compound  space group  system  theory  remark  result  expt.
CsIBr2  P63/mmc  -  hybrid DFT (HSE06)  -  mean electron mass 0.91 electron masses  -
KLaBaF6  P3  -  DFT (r2SCAN)  doubtful  bulk modulus 63 GPa  -
KNaMg2Si4O10F2  C2/m  -1.5% uniaxial strain along [100]  DFT-PBEsol  -  energy relative to the unstrained cell 1.701 meV/atom; uniaxial stress, positive in tension -2.966 GPa  -
SnPd2Mn  Fm-3m  -  hybrid DFT (HSE06)  -  energy of formation -0.8 eV per atom  -
Mo4WTa  Cmmm  ε_biax = -1% in the (010) plane  PET-OMat-S (machine-learned potential)  -  energy relative to the unstrained cell 4.731 meV/atom; mean in-plane stress, positive in tension -4.790 GPa  -
RhW  Pmma  +2.4% (010) biaxial strain, out-of-plane dimension fixed  PET-OMat-S (machine-learned potential)  without LO-TO splitting  top optical phonon 176 cm⁻¹  -
PdNiCo4Y6  I4/mmm  uniaxially strained by -2.4% along [100]  hybrid DFT (HSE06)  -  calculated band gap 0.0 eV  -
Bi2Cd2Ra  P-3m1  -  DFT (r2SCAN)  -  density of states within about 0.2 eV of the Fermi level 0.069 states/eV per atom  -
ZrZn2Ge  P4/mmm  -  r2SCAN+SOC  -  volume 16 Å³ per atom  -
Au2BaP4  Fddd  ε_biax = -1% in the (010) plane  DFT-PBEsol  -  lowest optical phonon at the zone centre (negative if imaginary) 20.12 cm⁻¹  -
Pb4Ir2Pt2C3N  Fmmm  -  DFT (r2SCAN)  -  energy of formation 0.6 eV per atom  -
Au4Mn  I4/m  -  LDA (VWN)  -  net moment 0.8 μB per atom  saturation moment per atom = 0.83 μB (macroscopic magnetization)
Ga3NAs2  Pmm2  -  DFT (r2SCAN)  -  lattice constant a 3.737 Å; lattice constant b 11.30 Å; lattice constant c 5.215 Å; density 5.623 g/cm³; mean distance to the nearest neighbour 2.177 Å  -
PtCu3  R-3m  -  optB86b-vdW  -  density of states within about 0.2 eV of the Fermi level 0.413 states/eV per atom; mean Fermi velocity 6.835 10⁵ m/s  -
MoSi2-type AlCr2  -  ε_biax = -1.6% in the (110) plane  hybrid DFT (HSE06)  -  volume 12 Å³ per atom  -
Ba2C3  Pnnm  -  PBEsol+D3(BJ)  -  hole mass (harmonic mean over directions) 1.016 m_e  -
LiNaRb2Se2  P-4m2  at the lattice parameters of Cs2NaLiSe2  GW (G₀W₀@r2SCAN)  -  calculated band gap 3.8 eV  -
low quartz (SiO2)  -  uniaxially strained by +0.5% along [0001]  DFT-PBEsol  without LO-TO splitting  top optical phonon 1136 cm⁻¹  unstrained SiO2 (P3221): highest zone-centre phonon = 1157 cm⁻¹ (1.5 K, infrared reflectivity fit)
In3S  R-3m  -  hybrid DFT (HSE06)  -  calculated band gap 0.0 eV  -
chalcopyrite Ga0.5Al0.5N  -  ε_biax = -0.75% in the (001) plane  DFT (r2SCAN)  -  lattice constant a 4.401 Å; lattice constant c 8.947 Å; density 4.781 g/cm³; mean distance to the nearest neighbour 1.900 Å; shortest distance from N to its first shell of neighbours 1.882 Å; longest distance from N to its first shell of neighbours 1.951 Å  -
AgAsO3  C2/m  -  r2SCAN+D4  -  mean electron mass 0.29 electron masses  -
Y2Si3Al3  Pmmm  at the lattice parameters of Y2Ga3Al3  DFT (r2SCAN)  -  mean distance to the nearest neighbour 2.959 Å; mean distance from the Si site to its 12 nearest neighbours 2.990 Å  -
TlCs4I3Cl2  P1  -  DFT-PBEsol  doubtful  mean electron mass 1.25 electron masses  -
ZnCdPbMgTe4  P2/m  -  DFT (r2SCAN)  doubtful: the gap is so narrow that the bands may be crossed or inverted  calculated smallest direct gap 0.794 eV  -
CdLi2GeSe4  I-42m  -  DFT (r2SCAN)  -  mean electron mass 0.41 electron masses  -
ordered In0.75Ga0.25P  R-3m  -  DFT (r2SCAN)  -  density of states within about 0.2 eV of the Fermi level 0.498 states/eV per atom  -
NiIrScMg  F-43m  -  HISS  -  bulk modulus 141 GPa  -
SrPtTeO6  P312  -3% biaxial strain in the (0001) plane  DFT (LDA)  -  calculated band gap 2.7 eV  -
ordered ZnSe0.75Te0.25  Cm  -  EV93  -  mean electronic relative permittivity 6.656; long-wavelength refractive index (mean over directions) 2.580  -
Nb2Ag4TlKS8  Pm  -  DFT-PBEsol  -  calculated band gap 1.7 eV  -
PdV  P4/nmm  at the lattice parameters of TaPd  hybrid DFT (HSE06)  -  calculated band gap 0.0 eV  -
orthorhombic WP2  -  ε_biax = -2% in the (001) plane  DFT-PBEsol  -  calculated band gap 0.0 eV  unstrained WP2 (Cmc21): band gap = 0 eV (a metal, no gap)